Calculated properties

AlNi2Mn (P4/mmm)
functional: DFT-LDA
remark: without LO-TO splitting
maximum zone-center phonon frequency (no LO-TO splitting): 358 1/cm

scheelite-type ZnSrF4
functional: r2SCAN meta-GGA
optical absorption threshold at 10 per micron: 7.093 eV
reflectance (589 nm): 3.756 %
refractive index at 589 nm: 1.481
extinction coefficient κ (λ = 589 nm): 0.000
refractive index at 193 nm: 1.659
extinction coefficient κ (λ = 193 nm): 0.086
observed: refractive index = 1.455 (at 589 nm)

TaRuPb2O6 (P4/mmm), (110)-plane biaxial strain: -1%
functional: AM05
calculated bandgap: 0.00 eV

TaNb4N5 (R-3m), at 3 GPa
functional: r2SCAN meta-GGA
lattice parameter a: 3.111 angstrom
lattice parameter c: 38.06 angstrom
density ρ: 9.723 g cm⁻³
mean nearest-neighbour distance: 2.189 angstrom
shortest Ta–X distance (X in the first shell): 2.169 angstrom
longest center-to-vertex distance in the Ta coordination polyhedron: 2.169 angstrom

VSrF6 (Fm-3m)
functional: DFT-LDA
remark: doubtful: it includes the strain energy of another functional's geometry
formation energy per atom: -3.44 eV/atom

C6Al2Cl10N2S4 (P-1), at 6 gigapascals
functional: rVV10
remark: doubtful
hole effective mass (harmonic mean over directions): 3.356 m₀

BaSrPdAg3Ga4 (I212121), +3% uniaxial strain along [001]
functional: DFT (PBEsol)
DOS within ~0.4 eV of EF: 0.535 states/eV per atom
E_strained − E_unstrained: 1.887 meV per atom
uniaxial stress (+ tensile, − compressive): 1.055 GPa

Ti2Rh (I4/mmm), at 5 GPa
functional: r2SCAN meta-GGA
lattice parameter a: 3.024 angstrom
lattice parameter c: 9.703 angstrom
density ρ: 7.434 g cm⁻³
mean nearest-neighbour distance: 2.654 angstrom
shortest Ti–X distance (X in the first shell): 2.654 angstrom
longest center-to-vertex distance in the Ti coordination polyhedron: 3.279 angstrom
observed: Ti2Rh (MoSi2 type, I4/mmm) at ambient pressure: a = 3.06, c = 9.81 Å (alloy with 30 at.% Rh); Ti2Rh (phase not stated) at ambient pressure: density = 6.76 g/cm³

Pb4Se3Te (R3m)
functional: PET-MAD-S 1.6 (machine-learned potential)
V/N: 40.6 Å3/atom

ZnIn2SnO6 (R3)
functional: r2SCAN meta-GGA
optical absorption threshold at 10 per micron: 3.553 eV
reflectance (589 nm): 13.63 %
refractive index at 589 nm: 2.170
extinction coefficient κ (λ = 589 nm): 0.016
refractive index at 193 nm: 2.210
extinction coefficient κ (λ = 193 nm): 0.769

Rh2I5Br (Cm)
functional: rev-vdW-DF2
frequency of the lowest Γ-point optical mode (negative values denote imaginary frequencies): 52.17 1/cm

D019 InTi3
functional: MACE-MPA-0 (machine-learned potential)
formation energy per atom: -0.14 eV/atom

Co6IrCu2Ru6 (Cm), under uniaxial strain of +1.6% in the [001] direction
functional: r2SCAN meta-GGA
remark: not the ground state
V/N: 12.8 Å3/atom

In2Te3 (Cmc21), (001)-plane biaxial strain: +1%
functional: rev-vdW-DF2
V/N: 34.7 Å3/atom
observed: unstrained In2Te3 (F-43m): volume = 35.18 Å³/atom (diffraction)

Pu2O2S (P-3m1)
functional: r2SCAN meta-GGA
frequency of the lowest Γ-point optical mode (negative values denote imaginary frequencies): 79.99 1/cm

NiPtFe (Amm2)
functional: DFT (PBEsol)
lattice parameter a: 3.718 angstrom
b: 3.634 angstrom
lattice parameter c: 11.02 angstrom
density ρ: 13.81 g cm⁻³
mean nearest-neighbour distance: 2.544 angstrom